[PBEsol] Cd2SSe (P3m1, no. 156): volume = 26.5 Å³/atom
[r²SCAN] LaAlTa2S8 (Cm, no. 8), biaxially strained by -2% in the (001) plane (remark: doubtful: it includes the strain energy of another functional's geometry): energy relative to the unstrained cell = 3.227 meV/atom
[PBE+D2] YAlN2 (P3m1, no. 156): mean electronic relative permittivity = 6.118, long-wavelength refractive index (mean over directions) = 2.474, birefringence (extraordinary less ordinary index) = -0.137
[HSE03] Cs2AgYI6 (Fm-3m): calculated band gap = 3.48 eV
[PET-OMAD-S (machine-learned potential)] cubic BaZrO3 (Pm-3m), +0.8% uniaxial strain along [111]: volume = 14.7 Å³/atom [expt.: unstrained BaZrO3 (Pm-3m): volume 14.73 Å³/atom (diffraction)]
[r²SCAN] Ni3Ag2CuSn2 (Pmm2, no. 25), biaxially strained by +1% in the (001) plane: longest distance from Ag to its first shell of neighbours = 3.112 Å, strain normal to the (001) plane = -1.701 %
[PBEsol] FeCo8Ni (P3m1): magnetic moment = 1.54 μB/atom
[SevenNet-0 (machine-learned potential)] TiMo7 (Im-3m, no. 229): volume = 15.9 Å³/atom
[PBEsol] tetrataenite (FeNi), -2% uniaxial strain parallel to [110]: magnetic moment = 1.56 μB/atom [expt.: unstrained Fe0.5Ni0.5 (alloy, Fm-3m): saturation moment per atom 1.56 μB (single crystal, 300 K, disordered, volume magnetization)]
[LDA] MgCo6Ge6 (P6/mmm, no. 191): density of states within about 0.4 eV of the Fermi level = 0.622 states/eV per atom
[PBEsol] PbAl2SnO6 (P4/mmm, no. 123), at 1.5 GPa: lattice constant a = 3.740 Å, lattice constant c = 7.366 Å, density = 7.669 g/cm³, mean distance to the nearest neighbour = 1.994 Å, mean distance from the Al site to its 6 nearest neighbours = 1.865 Å
[LDA] Cd2ZnS2Se (I-4m2, no. 119), biaxially strained by +0.5% in the (001) plane: lowest optical phonon at the zone centre (negative if imaginary) = 39.63 cm⁻¹
[PBEsol] CoNi (P63/mmc, no. 194), cell parameters taken from CoCu: density of states within about 0.2 eV of the Fermi level = 1.076 states/eV per atom, mean Fermi velocity = 3.184 10⁵ m/s, spin polarisation near the Fermi level = -71.15 %, largest spin moment on one atom = 1.702 μB [expt.: unstrained CoNi (Fm-3m): ordered moment 1.8 μB (for Co, neutron diffraction)]
[PW91] Sc2S2Se (I-4m2, no. 119), at 3 GPa: volume = 23.3 Å³/atom
[r²SCAN] Cs3CuF5 (P4/mbm, no. 127), +3% [110] uniaxial strain, lateral dimensions fixed: mean distance to the nearest neighbour = 2.378 Å, shortest distance from Cs to its first shell of neighbours = 2.877 Å, longest distance from Cs to its first shell of neighbours = 3.436 Å
[HSE06@PBE] BeLa2Sb2Te (P-6m2), at 1.5 GPa: calculated band gap = 1.12 eV
[vdW-DF-cx] rocksalt TaC (Fm-3m, no. 225): density of states within about 0.2 eV of the Fermi level = 0.317 states/eV per atom, mean Fermi velocity = 9.529 10⁵ m/s
[SevenNet-0 (machine-learned potential)] TaRuCN (P3m1, no. 156) (remark: doubtful: it relaxed to a cell whose proportions differ from the given one's by over 8%): lowest optical phonon at the zone centre (negative if imaginary) = -39.10 cm⁻¹
[MACE-MPA-0 (machine-learned potential)] RhIrO4 (Pmn21, no. 31): volume = 11.0 Å³/atom
[HSE06@PBE] Mg2GeO4 (Fd-3m, no. 227), biaxially strained by -1% in the (110) plane: calculated smallest direct gap = 5.177 eV [expt.: Mg2GeO4 (spinel, Fd-3m): optical gap 5.1 eV (film, spectroscopic ellipsometry)]
[PBEsol] Mg2GeSiO6 (Cc, no. 9), biaxially strained by -2.4% in the (010) plane: volume = 10.3 Å³/atom
[r²SCAN] Co3Sn3Si (Cm): lattice constant a = 12.18 Å, lattice constant b = 3.798 Å, lattice constant c = 5.384 Å, density = 8.011 g/cm³, mean distance to the nearest neighbour = 2.397 Å, β of the conventional cell = 111.0 °
[HSE06@PBE] Mo4S5Se3 (P3m1, no. 156): calculated smallest direct gap = 1.676 eV
[PBEsol+SOC] TiSeTe, sheet, cell parameters taken from HfSeTe (remark: doubtful): density of states within about 0.2 eV of the Fermi level = 0.288 states/eV per atom